Simulation summary

With PBEsol, we obtain for CsSiS3 (space group P-1) (-1.5% uniaxial strain along [100]) (remark: without LO-TO splitting) a maximum zone-center phonon frequency (no LO-TO splitting) of 551 1/cm.
Calculations on Ag₃AsO₄ (space group No. 218) with PBEsol yield a mean atomic volume of 14.1 Å³ per atom. Measurements on it find a volume of 14.31 Å³/atom (diffraction).
Calculations on SnPtBaGe₂ (space group No. 42) with TASK (remark: doubtful: the average over energy may be far from the value at the Fermi level itself, and can even change the other way) yield a DOS within ~0.4 eV of E_F of 0.315 states/eV per atom.
Calculations on Li₄Au₄YCa₃ (space group No. 8) with PBEsol yield an E_f of -0.52 eV atom⁻¹.
Calculations on Sr2CaAlN3 (space group P4/mmm) with r2SCAN yield a DOS within ~0.2 eV of E_F of 0.142 states/eV per atom.
Calculations on MgCa₂Te₃ (space group No. 63) with PBEsol yield an E_f of -1.25 eV atom⁻¹.
With HSE06+D3, we obtain for NiO₂ (space group No. 186) (biaxial ε_∥ = -1.5%, (0001) plane) an out-of-plane strain ε_⊥ for the (0001) orientation of 1.203 %.
Calculations on BiLaRb₂Te₃S (space group No. 6) with r2SCAN yield a direction-averaged optical dielectric constant of 6.578 and a long-wavelength refractive index n_∞ averaged over polarisation directions of 2.565.
Calculations on BaSbAs (space group Amm2) (at 4.5 GPa) with r2SCAN yield an a-axis length of 4.375 Å, a lattice parameter b of 19.07 Å, a cell length c of 4.260 Å, a ρ of 6.242 g/cm^3, an average nearest-neighbor distance of 2.952 Å and a shortest Sb nearest-neighbour distance of 3.053 Å.
Calculations on ZnPtMg₂ (space group No. 225) with r2SCAN yield a mean atomic volume of 16.1 Å³ per atom.
With MACE-MPA-0+D3(BJ) (machine-learned potential), we obtain for orthorhombic SiSe₂ a mean atomic volume of 28.5 Å³ per atom. In experiments on it, the volume is 28.25 Å³/atom (diffraction).
Calculations on TaCs₃O₂S₂ (space group No. 44) (under 2 GPa pressure) with r2SCAN yield a mean atomic volume of 30.7 Å³ per atom.